AlIrZn₂ (I4̄m2) by r²SCAN-L -> formation energy per atom -0.4 eV/atom
HgSeTeZn (R3m) by DFT (PBEsol) -> formation energy per atom -0.3 eV/atom
GaGe₃InTe₆ (R3m) by HSE06 hybrid DFT (remark: doubtful: it includes the strain energy of another functional's geometry) -> formation energy per atom -0.2 eV/atom
CsF₆InZr (C2) by BEEF-vdW -> formation energy per atom -3.3 eV/atom
CsMg₂RbSb₂ (P4mm) by vdW-DF3-opt1 -> formation energy per atom -0.7 eV/atom
NbNi3 (Pm-3n) by MS1 -> formation energy per atom -0.2 eV/atom [measured: NbNi3 (Pmmn): formation enthalpy -130 kJ/mol (give or take 0.049, by calorimetry)]
Ag₃Au₃NbS₈Ta (C222) by DFT (PBEsol) -> formation energy per atom -0.4 eV/atom
NRhTi₂ (R3̄m) by r²SCAN+SOC -> formation energy per atom -1.3 eV/atom